First-principles data

Q: What does MACE-MPA-0 (machine-learned potential) give for HfSi3O8 (Fmm2)?
A: The volume per atom is 20.7 Å³ per atom.

Q: What does SevenNet-l3i5 (machine-learned potential) give for ZrTaNb2N4 (zirconium tantalum niobium nitride) (P3m1) (+1.2% (0001) biaxial strain)?
A: The volume per atom is 11.3 Å³ per atom.

Task: estimate the PET-OMat-S (machine-learned potential) result for W4CoCu intermetallic (R-3m).
Answer: volume per atom 16.1 Å³ per atom

Task: estimate the EAM (force field) result for ordered W0.5Mo0.5Pt (Pmm2).
Answer: volume per atom 16.4 Å³ per atom

Task: estimate the optB88-vdW result for delta2-MoN.
Answer: volume per atom 10.2 Å³ per atom
When MoN (P63mc) is measured, the volume is 10.01 Å³/atom (diffraction).

Q: What does GGA-PBEsol give for CuPt-ordered Ga2AsSb (R3m) (at 6 GPa)?
A: The volume per atom is 23.5 Å³ per atom.

Task: estimate the GGA-PBEsol result for ordered InTe0.5S0.5 (Ima2) (+1.2% (001) biaxial strain).
Answer: volume per atom 28.2 Å³ per atom

Q: What does PET-OMat-S (machine-learned potential) give for ordered In0.5Ga0.25Al0.25As (P3m1)?
A: The volume per atom is 26.6 Å³ per atom.